{"formula": "orthorhombic K₂OsO₂Br₃Cl", "sg": "Fmm2, orthorhombic", "xc": "DFT (LDA)", "average ε∞": 3.853, "long-wavelength refractive index n∞ averaged over polarisation directions": 1.963}
{"formula": "LuF3", "sg": "P-3m1", "xc": "DFT-PBEsol", "average ε∞": 2.479, "long-wavelength refractive index n∞ averaged over polarisation directions": 1.575, "birefringence (ne − no)": -0.002, "measured": "LuF3 (Pnma): electronic permittivity 2.453 (along c, 295 K, polarized infrared reflectance), refractive index 1.525 (at 589 nm)"}
{"formula": "ZnY2O4", "sg": "Fd-3m", "xc": "DFT-r2SCAN", "average ε∞": 3.881, "long-wavelength refractive index n∞ averaged over polarisation directions": 1.970, "birefringence (ne − no)": 0.000}
{"formula": "rhombohedral RhF₃", "sg": "R3̄c, rhombohedral", "xc": "DFT-r2SCAN", "average ε∞": 5.420, "long-wavelength refractive index n∞ averaged over polarisation directions": 2.328}
{"formula": "orthorhombic Sr₂CaF₆", "sg": "Immm, orthorhombic", "xc": "DFT-PBEsol", "average ε∞": 2.302, "long-wavelength refractive index n∞ averaged over polarisation directions": 1.517}
{"formula": "Ga2SiSe", "sg": "I-42d", "xc": "GAM", "remark": "doubtful", "average ε∞": 11.42, "long-wavelength refractive index n∞ averaged over polarisation directions": 3.380}
{"formula": "RbCa2O6I", "sg": "R-3", "xc": "DFT-r2SCAN", "average ε∞": 2.998, "long-wavelength refractive index n∞ averaged over polarisation directions": 1.731, "birefringence (ne − no)": 0.041}
{"formula": "triclinic CaCl₄", "sg": "P1̄, triclinic", "xc": "r2SCAN+D4", "average ε∞": 3.464, "long-wavelength refractive index n∞ averaged over polarisation directions": 1.861}
{"formula": "CsK4F5", "sg": "C2/m", "xc": "r2SCAN+D3(BJ)", "average ε∞": 2.030, "long-wavelength refractive index n∞ averaged over polarisation directions": 1.425}
{"formula": "LuSbO4", "sg": "C2/c", "xc": "DFT-PBEsol", "average ε∞": 4.678, "long-wavelength refractive index n∞ averaged over polarisation directions": 2.163}
{"formula": "rhombohedral K₃Ag₃BiP", "sg": "R3m, rhombohedral", "xc": "DFT-r2SCAN", "average ε∞": 7.568, "long-wavelength refractive index n∞ averaged over polarisation directions": 2.751}
{"formula": "rhombohedral MgCd₂WO₆", "sg": "R3, rhombohedral", "xc": "r2SCAN+D3(BJ)-ATM", "average ε∞": 4.900, "long-wavelength refractive index n∞ averaged over polarisation directions": 2.213, "birefringence (ne − no)": -0.038}
{"formula": "monoclinic Pb₂Cd₂S₃Te", "sg": "Pm, monoclinic", "xc": "DFT-PBEsol", "remark": "doubtful", "average ε∞": 9.390, "long-wavelength refractive index n∞ averaged over polarisation directions": 3.064}
{"formula": "monoclinic RbK₂TlCl₄", "sg": "P2/m, monoclinic", "xc": "AK13", "average ε∞": 2.288, "long-wavelength refractive index n∞ averaged over polarisation directions": 1.512}
{"formula": "tetragonal B₂PAs", "sg": "P4̄m2, tetragonal", "case": "at p = 12 GPa", "xc": "DFT (LDA)", "remark": "doubtful", "average ε∞": 9.437, "long-wavelength refractive index n∞ averaged over polarisation directions": 3.072}
{"formula": "monoclinic YLu₃O₈", "sg": "Cm, monoclinic", "xc": "DFT-PBEsol", "average ε∞": 4.310, "long-wavelength refractive index n∞ averaged over polarisation directions": 2.076}